crystal & space group & case & functional & result & measured \\
\hline
tetragonal HgPb₄S₅ & I4/mmm & - & PET-MAD-S 1.6 (machine-learned potential) & formation energy -0.6 eV/atom & - \\
HfN & P63/mmc & started as P63/mmc & PBEsol & computed band gap 0.0 eV & HfN (Fm-3m): band gap 0 eV (a metal, no gap) \\